We ran r²SCAN+rVV10 on a free-standing 2D crystal of rhombohedral SnHfO3 [R-3, No. 148] (2 layers) and found that its hole effective mass (harmonic mean over directions) is 0.746 m_0.
We ran PBEsol on alpha-cristobalite GaPO4 and found that its average volume per atom is 14 Å3/atom. Experiment gives GaPO4 (C2221) a volume of 13.89 Å³/atom (diffraction).
We ran MACE-MPA-0 (machine-learned potential) on orthorhombic Cd3SSe2 [Cmc21, No. 36] and found that its enthalpy of formation is -0.6 eV per atom.
When V(Se)⁰ (next to 3 Ta) in trigonal TaSnSe4 [P-3m1, No. 164] (24-atom cell, from the pure elements) is calculated with PBE+D3(BJ), the ΔE_f is 2.6 eV.
When Si substituting for Al in In2AlAs2Sb [P3m1] (1 in 4) is calculated with AM05 (remark: doubtful: it includes the strain energy of another functional's geometry), the substitution energy is 1.4 eV.
We ran rev-vdW-DF2 on S(W)⁰ in 2H-WS2 [P63/mmc, No. 194] (24-atom cell, W-rich) and found that its ΔE_f is 7.1 eV.
When a sheet of InTe [P63/mmc] (1 layer) is calculated with r²SCAN+rVV10, the calculated E_gap is 2.0 eV. Experimentally, InTe (P63/mmc) has a band gap of 1.8 eV (film, 2 layers, scanning tunnelling spectroscopy).
We ran HSE06 on the (010) surface of Ga3PAs2 [Imm2] (6.0 Å film) and found that its CBM depth below vacuum is 4.5 eV.
When the (110) surface of Rb2SiF6 [Fm-3m] (6.1 Å film) is calculated with PBE, the CBM depth below vacuum is 1.5 eV.
We ran PBEsol on a (11-20) film of AlCu (about 8 Å thick ({110} on the underlying cubic axes)) (remark: doubtful) and found that its DOS near E_F (about ±0.2 eV) is 0.486 states/eV per atom.
We ran PBE+D3 on V(K)⁰ in parascandolaite (KMgF3) (40-atom cell) (remark: doubtful) and found that its net spin magnetic moment per cell is 0.116 μ_B and its maximum atom-resolved spin moment is 0.005 μ_B.
When Ga2NAs [P-4m2] is calculated with PBEsol, the length of lattice vector a is 3.591 Å, the c-axis lattice parameter is 5.090 Å, the mass density is 5.779 g/cm3, the avg. NN distance r_NN is 2.133 Å and the mean nearest-neighbour (NN) distance of gallium for a coordination number of 2 is 2.055 Å.
When monoclinic In4GaAlN6 [Cm, No. 8] is calculated with mBJ, the average electron effective mass is 0.18 m_0.
We ran r2SCAN on monoclinic Ga4P3N [Cm, No. 8] and found that its mean nearest-neighbour (NN) distance of phosphorus for a coordination number of 4 is 2.276 Å and its mean nearest-neighbour (NN) distance of nitrogen for a coordination number of 4 is 2.041 Å.
We ran r²SCAN0 on ferroelectric NaNO2 and found that its calculated E_gap is 5.4 eV. When NaNO2 (Imm2) is measured, the optical gap is 3.14 eV (293 K).
We ran PBEsol on orthorhombic AlInGaPSb2 [C2221, No. 20] and found that its enthalpy of formation is -0.2 eV per atom.
We ran PET-OMAD-S+D3(BJ) (machine-learned potential) on rock salt LiCl [Fm-3m, No. 225] and found that its average volume per atom is 15 Å3/atom. As measured, it has a volume of 17.00 Å³/atom (diffraction).
We ran PBE0@PBE on a trigonal LaYO3(11-20) slab [P3m1, No. 156] (7.6 Å film) and found that its ionization potential is 5.7 eV.
When Hf(Ti) (next to 6 Ta and 8 W) in trigonal TiTaW2 [P-3m1, No. 164] (16.7% Hf) is calculated with MS2, the DOS near E_F (about ±0.4 eV) is 0.986 states/eV per atom.
When a monoclinic Ti6C5N(0 1 0) slab [C2/m, No. 12] (9.0 Å film) is calculated with LDA, the avg. NN distance r_NN is 2.055 Å, the z_max − z_min of the slab's atomic positions is 7.497 Å and the shortest interatomic distance is 1.976 Å.
When a free-standing 2D crystal of rhombohedral HfZrN2Cl2 [R3m, No. 160] (2 layers) is calculated with PBE+D3(BJ), the ionization potential is 6.6 eV.
We ran PBEsol on V(S)⁰ in a sheet of PtS2 (under +2% of biaxial strain in its plane, 36-atom cell, S-rich) and found that its ΔE_f is 2.2 eV.
We ran PBE on a monoclinic ordered Hf0.5Ti0.5O2(0 0 1) slab [C2/m, No. 12] (19.6 Å film) and found that its surface energy γ is 0.5 J/m².
We ran PET-OMat-S+D3(BJ) (machine-learned potential) on rhombohedral BiSbSeTe2 [R3m, No. 160] and found that its lowest ω_opt(Γ) (< 0 if imaginary) is 46.16 1/cm.